## Fe2Co2PdPtNi2 (R3m), superlattice, 2/2 stacking
GGA-PBE results
electronic density of states near the Fermi level (within about 0.4 eV): 1.294 states/eV per atom
spin polarization near E_F: -68.73 %
largest atomic spin magnetic moment: 2.870 μB

## CrPCl, free-standing 2D crystal, bilayer, 180° twist, P on top of P
r²SCAN+rVV10 results
remark: doubtful
ionisation energy: 6.78 eV

## HfZrSe2Te2 (Cm), 1 + 1 superlattice
r²SCAN+D3(BJ)-ATM results
electronic density of states near the Fermi level (within about 0.4 eV): 0.154 states/eV per atom

## SnC (P63mc)
GGA-PBEsol results
heat of formation: 0.75 eV atom⁻¹

## Zn3SSeTe (Cm)
GGA-PBE results
remark: doubtful
m_h* (harmonic average over directions): 0.231 m_e

## ZrWN2 (P-3m1), superlattice, 3/3 stacking
GGA-PBEsol results
average volume per atom: 11.0 Å³/atom

## α-ferrous sulfate (Cmcm)
HSE06 hybrid DFT results
calculated E_g: 3.87 eV

## In2Ga2P2SbAs (Pmm2), superlattice, 1/1 stacking
GGA-PBE results
mass density: 4.907 g/cm³
nearest-neighbor distance averaged over all atoms: 2.523 angstrom
unit-cell parameter a: 4.182 angstrom
cell length b: 4.235 angstrom
unit-cell parameter c: 11.99 angstrom
As–neighbour distance averaged over the 4 closest atoms: 2.583 angstrom

## Y2MnNiO6 (P-6m2), superlattice, 1/1 stacking
r2SCAN meta-GGA results
largest atomic spin magnetic moment: 3.558 μB
observed: Y2MnNiO6 (P21/c): ordered moment = 3.12 μB (for Mn, 10 K, neutron powder diffraction)

## TiGaAl2Sb2As2 (Pmm2), 4 + 4 superlattice
GGA-PBE results
As–neighbour distance averaged over the 4 closest atoms: 2.530 angstrom

## molybdenum diselenide, free-standing 2D crystal, bilayer, 180° twist, Se on top of Se
PBE+D3(BJ) results
unit-cell parameter a: 3.277 angstrom
nearest-neighbor distance averaged over all atoms: 2.528 angstrom
thickness d from the bottommost to the topmost atom: 10.32 angstrom
interlayer separation d (center to center): 6.973 angstrom

## WSTe, free-standing 2D crystal, 2L, θ = 180°, S atop W
DFT-LDA results
remark: doubtful
electron affinity (EA): 3.27 eV